Simulation summary

| Formula | Space group | System | measured | Theory | ΔEf [eV/atom] |
|---|---|---|---|---|---|
| L21 Ni2ZrAl | - | - | - | PBEsol | -0.62 |
| Hf2CN | R-3m, No. 166 | - | - | r2SCAN | -1.56 |
| CeMgHg2 | Fm-3m, No. 225 | - | - | r2SCAN | -0.48 |
| NaZnSb | P4/nmm | - | - | r2SCAN | -0.41 |
| elpasolite Cs2NaLuCl6 | Fm-3m | no spin | Cs2NaLuCl6 (ideal cryolite (elpasolite), cubic, Fm-3m): formation enthalpy -2390 kJ/mol (single crystal, 298 K, solution calorimetry with thermochemical cycle) | r²SCAN+rVV10 | -2.52 |
| Sc5Pt9Si7 | P-6, No. 174 | - | - | r2SCAN | -1.19 |
| elpasolite Cs2KAlF6 | Fm-3m | - | - | r2SCAN | -3.46 |
| double perovskite Ba2YSbO6 | - | - | - | r2SCAN | -2.95 |
| NaAgCdSe2 | P3m1 | - | - | r2SCAN | -0.74 |
| KTlO2 | R-3m, No. 166 | - | - | r2SCAN | -1.18 |
| Nb4NiGe | P4/mcc, No. 124 | - | - | r2SCAN | -0.30 |
| Tl3GaF6 | Fm-3m, No. 225 | - | - | r2SCAN | -2.33 |
| RbSrAs | P4/nmm, No. 129 | - | - | r2SCAN | -0.97 |
| copper magnesium tin sulfide (Cu2MgSnS4) | Pmn2_1, No. 31 | - | - | r2SCAN | -0.73 |
| KTlSe2 | R-3m | - | - | r2SCAN | -0.71 |
| potassium hexafluorozirconate (K2ZrF6) | C2/c, No. 15 | - | - | r²SCAN+rVV10 | -3.74 |
| YCuS2 | R3m | - | - | r2SCAN | -1.52 |
| Ta4NiSi | P4/mcc | - | - | r2SCAN | -0.44 |
| NbRuSb | F-43m, No. 216 | - | - | HSE06+D3 | -0.66 |
| ScOI | C2/m | - | - | r²SCAN+D4 | -2.84 |
| Rb2SiF6 | Fm-3m | - | formation enthalpy -2838 kJ/mol (single crystal, 298 K) | r2SCAN | -3.42 |
| YAgSe2 | P3m1 | - | - | r2SCAN | -1.42 |